DFT-r2SCAN gives rhombohedral CdBeSSe (R3m) a calculated E_gap of 1.48 eV.

DFT-HSE06 predicts that SiBi4Te7 (P-3m1) (+1.5% biaxial strain in the (0001) plane) has a calculated E_gap of 0.81 eV.

DFT-HSE06 gives Rb2Cu2TiS4 (P42/mcm) a calculated E_gap of 2.66 eV. When it is measured, the optical gap is 2.19 eV (at an unstated temperature, from optical measurements).

DD-PBE0 gives cubic perovskite KTaO3 (-2% (110) biaxial strain) a calculated E_gap of 3.64 eV. Measurements on unstrained KTaO3 (Pm-3m) find a band gap of 3.42 eV.